## Na3LiS4 in P-6m2, (11-20) surface, 10.8 Å film
DFT-PBEsol results
theoretical Eg: 1.07 eV

## perovskite potassium tantalate
HSE06@PBE results
theoretical Eg: 3.89 eV
lab value: band gap = 3.5 eV (perovskite)

## ordered AlP0.2As0.8 in R3m, (11-20) face, 8.0 Å film
DFT (r2SCAN) results
theoretical Eg: 1.52 eV

## orthorhombic ZnGeN2 in Pna21, (100) surface, 13.6 Å film
PBE0@PBE results
theoretical Eg: 3.14 eV
lab value: bulk ZnGeN2 (Pna21): band gap = 3.3 eV (approximate value)

## Bi2Br3I3 in Cm, sheet, 1 layer
PBE+D3(BJ) results
theoretical Eg: 2.67 eV

## Zn3SiSe in P3m1, sheet, 1 layer
r2SCAN+D3(BJ) results
theoretical Eg: 0.00 eV

## B11 AgZr, (110) face, 9.7 Å film
DFT (r2SCAN) results
theoretical Eg: 0.00 eV

## ordered Nb0.25Ta0.75Si in Pmm2
DFT (LDA) results
theoretical Eg: 0.00 eV

## Mn2AlSb in P21, (100) surface, 9.9 Å film
DFT-PBE results
theoretical Eg: 0.00 eV

## ordered InP0.5As0.5 in R3m, (11-20) face, 8.6 Å film
PBEsol+D3(BJ) results
theoretical Eg: 0.96 eV

## Zn5S3SeTe in Imm2, (010) face, 5.9 Å film
HSEsol results
theoretical Eg: 2.29 eV

## lithium tantalum niobium oxide (Li2TaNbO6) in R3
GW (G0W0@PBE) results
theoretical Eg: 5.95 eV

## Bi2Sb2STeSe4 in Pm, sheet, 1 layer
HSE06@PBE results
theoretical Eg: 1.13 eV

## ε-InSe in P-6m2, sheet, 3 layers
DFT (r2SCAN) results
theoretical Eg: 1.17 eV
lab value: InSe (P-6m2): optical gap = 1.9 eV (film, 2 layers, 300 K, photoluminescence)

## MoPt intermetallic in Pmma, (001) face, 9.8 Å film
DFT-PBEsol results
theoretical Eg: 0.00 eV

## Mo2WS4Se2 in Cm, free-standing 2D crystal, 2 layers
PBE+D3(BJ) results
theoretical Eg: 1.22 eV